{"compound": "InAl2NP2", "space_group": "I-4m2", "system": "uniaxially strained by -1.5% along [001]", "method": "GGA-PBEsol", "volume [Å³/atom]": 17.5}
{"compound": "HfTi2SnC4", "space_group": "P3m1", "method": "PET-OMat-S (machine-learned potential)", "Hill shear modulus [GPa]": 51.59, "polycrystalline Young's modulus (Hill) [GPa]": 138.4, "second-order elastic constant C11 [GPa]": 237.5, "second-order elastic constant C12 [GPa]": 141.1, "second-order elastic constant C13 [GPa]": 102.2, "second-order elastic constant C33 [GPa]": 174.8}
{"compound": "InAlO3", "space_group": "R32", "method": "vdW-DF", "remark": "doubtful: it includes the strain energy of another functional's geometry", "formation energy per atom [eV per atom]": -2.36}
{"compound": "Ti4IrZn3", "space_group": "P4/mmm", "system": "at the lattice parameters of Sc4IrZn3", "method": "BEEF-vdW", "computed band gap [eV]": 0.00}
{"compound": "Hg2GeTe4", "space_group": "I-4", "method": "DSH", "computed band gap [eV]": 0.91, "experiment": "band gap 0.4 eV (polycrystal, Goldsmid-Sharp estimate from the measured Seebeck maximum)"}
{"compound": "ramsdellite titanium dioxide", "space_group": "Pnma", "method": "HSE", "computed band gap [eV]": 4.14, "experiment": "TiO2 (phase not stated): band gap 3.0 eV (298 K)"}
{"compound": "ordered PdTe0.25Se1.75", "space_group": "P3m1", "method": "r²SCAN", "formation energy per atom [eV per atom]": -0.31}
{"compound": "Y6WO12", "space_group": "R-3", "system": "(11-20) in-plane biaxial strain of -1.5%", "method": "r²SCAN", "remark": "without LO-TO splitting", "highest Γ-point phonon frequency [cm^-1]": 815}
{"compound": "zinc-blende beryllium selenide", "system": "(111) in-plane biaxial strain of +1.2%", "method": "CAM-B3LYP", "softest optical mode frequency at q = 0 (negative if unstable) [cm^-1]": 488.7}
{"compound": "HfZrMoN3", "space_group": "P63mc", "method": "PBEsol+DMFT", "max. long-lived d moment (PM state) [Bohr magnetons]": 0.184, "maximum short-time (τ = 0) d-shell moment [Bohr magnetons]": 1.685, "m*/m_band": 1.086}
{"compound": "Sr3BeN2O", "space_group": "P4/mmm", "method": "GGA-PBEsol", "hole conductivity effective mass (directional harmonic mean) [mₑ]": 0.673, "Hill shear modulus [GPa]": 36.36, "polycrystalline Young's modulus (Hill) [GPa]": 94.96, "second-order elastic constant C11 [GPa]": 151.0, "second-order elastic constant C12 [GPa]": 43.97}
{"compound": "Al4BP5", "space_group": "R3m", "method": "r2SCAN+D3(BJ)-ATM", "formation energy per atom [eV per atom]": -0.51}
{"compound": "Ti2Nb2C3", "space_group": "I4/mmm", "method": "PET-OMat-S (machine-learned potential)", "softest optical mode frequency at q = 0 (negative if unstable) [cm^-1]": 206.1}
{"compound": "ThOHBr", "space_group": "R-3m", "system": "at the lattice parameters of ThOHCl", "method": "rVV10", "softest optical mode frequency at q = 0 (negative if unstable) [cm^-1]": 67.20}
{"compound": "Pb3SnS4", "space_group": "R-3m", "system": "at the lattice parameters of Pb3SnSe4", "method": "r²SCAN", "remark": "without LO-TO splitting", "highest Γ-point phonon frequency [cm^-1]": 211}
{"compound": "Ga2SeI4", "space_group": "I4/mmm", "method": "r²SCAN", "m_e* [mₑ]": 0.39}
{"compound": "Cd2Zn2SSe3", "space_group": "Amm2", "method": "r2SCAN+D3(BJ)", "remark": "doubtful: it includes the strain energy of another functional's geometry", "formation energy per atom [eV per atom]": -0.78}
{"compound": "hexagonal boron nitride", "method": "vdW-DF3-opt2", "computed band gap [eV]": 4.10, "experiment": "band gap 5.8 eV (hexagonal, 298 K)"}
{"compound": "NiAs-type chromium monotelluride", "method": "MACE-MPA-0 (machine-learned potential)", "formation energy per atom [eV per atom]": -0.06}
{"compound": "BaSnSeO6", "space_group": "P312", "method": "SevenNet-0+D3(BJ) (machine-learned potential)", "second-order elastic constant C44 [GPa]": 35.36, "ν (Hill average)": 0.318, "longitudinal wave speed c_L in a polycrystal [km s⁻¹]": 5.184, "S-wave velocity of the polycrystalline material [km s⁻¹]": 2.677, "Debye characteristic temperature from elastic data [K]": 360.3}
{"compound": "Mg3Y3AgSi2", "space_group": "P-62m", "method": "PET-OMat-S (machine-learned potential)", "formation energy per atom [eV per atom]": -0.55}
{"compound": "Zn2Ge2P3Bi", "space_group": "C2", "method": "PET-OMAD-S (machine-learned potential)", "formation energy per atom [eV per atom]": -0.06}
{"compound": "RbInTe2", "space_group": "I4/mcm", "method": "PET-OMat-S (machine-learned potential)", "Tr(κ_L)/3 at 300 K [W/(m·K)]": 0.788, "lattice thermal conductivity perpendicular to the c axis at 300 K [W/(m·K)]": 0.374, "κ_L,c(300 K) [W/(m·K)]": 1.617, "average κ_L at 300 K (isotopically pure) [W/(m·K)]": 0.793}
{"compound": "Zr2CoNi", "space_group": "P21/m", "method": "optB88-vdW", "electronic DOS in a window of about ±0.2 eV centered on the Fermi energy [states/eV per atom]": 0.844}